delta-yttrium(II) hydride (Fm3̄m) was studied in WC, where its atomic volume equals 11.3 Å^3/atom. Experimentally, it has a volume of 11.71 Å³/atom (diffraction).
Al2 As1 Bi3 Ga2 (P3m1) (lattice parameters set to Ga₂Al₂AsSb₃ values) was studied in DFT (PBEsol) (remark: without LO-TO splitting), where its maximum zone-center phonon frequency (no LO-TO splitting) equals 325 cm-1.
Within DFT (PBEsol), Be1 Mn1 O4 Zn2 (I4̄2m) (-2.4% strain along the [110] axis, no transverse cell relaxation) (remark: without LO-TO splitting) is found to have a maximum zone-center phonon frequency (no LO-TO splitting) of 696 cm-1.
hexagonal gallium sesquisulfide (+2% biaxial strain parallel to (112̄0)) was studied in DFT (PBEsol), where its static k value equals 10.4. In experiments on unstrained Ga2S3 (γ, F-43m), the static permittivity is 7.5 (298 K, infrared reflectivity).
Within DFT (PBEsol), Bi1 Li1 Sr1 (P6̄m2) is found to have an atomic volume of 29.4 Å^3/atom.
In1 P1 S2 Se2 (C2) was studied in DD-RSH-CAM, where its calculated Eg^dir equals 3.588 eV.
Within HSE06+D3, Cl3 Te1 (Cm) is found to have an atomic volume of 32.4 Å^3/atom.
Within DFT-LDA, Cu1 Mo1 Rh1 (Imm2) is found to have a formation energy from the elements of -0.06 eV atom⁻¹.
Within DFT (PBEsol), In1 Pd1 Pt1 Zr1 (F4̄3m) is found to have an elastic constant C44 of 65.59 GPa, a polarization-averaged intraband plasma energy of 4.451 eV, a ρ0λ averaged over transport directions of 12.06 10⁻¹⁶ Ω m² and a VRH Poisson's ratio of 0.411.
B2 RuZr was studied in HSE06 hybrid DFT, where its density of states N(E) averaged over approximately EF ± 0.2 eV equals 0.192 states/eV per atom and its average Fermi velocity equals 8.151 10⁵ m/s.
Ge1 In1 Sb2 (R3̄m) was studied in AM05, where its formation energy from the elements equals 0.06 eV atom⁻¹.
C1 Mg1 Ti2 (R3̄m) was studied in r2SCAN+SOC, where its atomic volume equals 15.4 Å^3/atom.
Within DFT (PBEsol), RbHS (rubidium hydrogen sulfide) (Cmcm) (-2% biaxial strain parallel to (001)) is found to have a static k value of 6.3.
Within WC, Ir1 Nb2 Zn1 (P4/mmm) is found to have a calculated E_gap of 0.00 eV.
Br1 H3 Sr2 (P3̄m1) was studied in DFT (PBEsol), where its highest Γ-point phonon frequency of the simulation cell equals 1036 cm-1.
B2 N1 P1 (R3m) was studied in HSE06 hybrid DFT, where its calculated Eg^dir equals 2.280 eV.
Within r2SCAN meta-GGA, Ca1 Cd1 N4 Si2 (I4̄) is found to have a formation energy from the elements of -1.08 eV atom⁻¹.
Within HSE03, Cu2 Ti3 (I4/mmm) (at 4 GPa) is found to have a calculated E_gap of 0.00 eV.
rutile stannic oxide (P4₂/mnm) (-3% uniaxial deformation along [110]) was studied in PET-OMAD-S (machine-learned potential), where its atomic volume equals 11.9 Å^3/atom. When unstrained SnO2 (P42/mnm) is measured, the volume is 11.92 Å³/atom (diffraction).
orthorhombic platinum monosilicide (Pnma) (+1.5% biaxial strain parallel to (100)) was studied in mBEEF, where its density of states N(E) averaged over approximately EF ± 0.2 eV equals 0.227 states/eV per atom, its strain energy Es equals 6.604 meV per atom and its average in-plane stress (tensile positive) equals 4.691 GPa.
LiCuGa2Se4 (I-42m) (on the lattice of LiCuAl2Se4) was studied in sX-LDA, where its calculated E_gap equals 1.77 eV.
Ba2 Cu2 In1 (Immm) was studied in r2SCAN meta-GGA, where its incompressibility equals 34 GPa.
Within r2SCAN meta-GGA, BaAgGa3 (I4mm) (+2.4% biaxial strain in the (001) plane) is found to have a calculated E_gap of 0.00 eV.
CaS3 (Aea2) (-1.5% biaxial strain in the (001) plane) was studied in GAM, where its calculated Eg^dir equals 1.497 eV.
Within PET-OMat-S+D3(BJ) (machine-learned potential), Cd1 P1 Rb1 (P4/nmm) is found to have a lowest ω_opt(Γ) (< 0 if imaginary) of 73.06 cm-1, a κl,avg (300 K) of 2.760 W/m-K, a phonon thermal conductivity perpendicular to the c-axis at 300 K of 3.420 W/m-K, a κL along the c axis at 300 K of 1.441 W/m-K and a mean phonon thermal conductivity κph at 300 K, excluding phonon-isotope scattering of 2.803 W/m-K.
Within DFT (PBEsol), Al2 Ba1 Ca1 Hg2 (P3̄m1) is found to have an incompressibility of 47 GPa.
Hg4 S1 Se2 Te1 (Cmmm) was studied in r2SCAN meta-GGA, where its formation energy from the elements equals -0.07 eV atom⁻¹.
Within mBJ, MgGeAs2 (Pna21) is found to have an electron effective mass of 0.45 m0.
Ag2 In1 (Cmcm) (-1.5% biaxial strain parallel to (001)) was studied in DFT (PBEsol), where its density of states N(E) averaged over approximately EF ± 0.2 eV equals 0.288 states/eV per atom, its strain energy Es equals 3.330 meV per atom and its average in-plane stress (tensile positive) equals -1.969 GPa.
Hg4 S5 Zn1 (I4̄m2) was studied in optPBE-vdW, where its atomic volume equals 25.9 Å^3/atom.
Cd1 Mg2 Te4 Zn1 (Pmm2) was studied in DFT (PBEsol), where its formation energy from the elements equals -0.60 eV atom⁻¹.
Ag1 Li1 Na1 Sb1 (F4̄3m) was studied in r2SCAN meta-GGA, where its formation energy from the elements equals -0.46 eV atom⁻¹.